formula  space group  case  method  remark  result  experiment
layered CoLiO₂  R-3m  -  PBEsol  without LO-TO splitting  highest zone-center phonon 587 cm⁻¹  highest zone-centre phonon 595 cm⁻¹ (rhombohedral layered, Raman spectroscopy)
In₂O₆SiZn  R-3  -  SevenNet-l3i5 (machine-learned potential)  -  elastic constant C44 52.38 GPa; Poisson's ratio (Hill average) 0.303; longitudinal speed of sound in a polycrystal 5.959 km/s; transverse speed of sound in a polycrystal 3.167 km/s; elastic Debye temperature 476.1 K  -
O₄SZn  F-43m  -  r²SCAN+rVV10  -  electron effective mass 0.52 electron masses  -
Mg4Cu4S5Se3  R3m  -  PBE  doubtful: it includes the strain energy of another functional's geometry  formation energy -0.63 eV per atom  -
MnN₂Si  Pna2₁  -  PBEsol  -  volume 10.4 Å³ per atom  volume 10.89 Å³/atom (diffraction)
2H-Ge  -  +0.5% uniaxial strain along [11-20]  Tersoff (force field)  -  lowest optical phonon at the zone centre (negative if imaginary) 110.3 cm⁻¹  -
Sn3ZrS4Se4  P-3m1  -  r²SCAN+D3(BJ)  -  formation energy -0.82 eV per atom  -
Ti3AlSi  Pm-3m  -  PBE  -  density of states within about 0.2 eV of the Fermi level 0.848 states/eV per atom; shear modulus (Hill average) 49.60 GPa; Young's modulus (Hill average) 126.3 GPa; elastic constant C11 260.1 GPa; elastic constant C12 9.08 GPa; elastic constant C44 23.53 GPa  -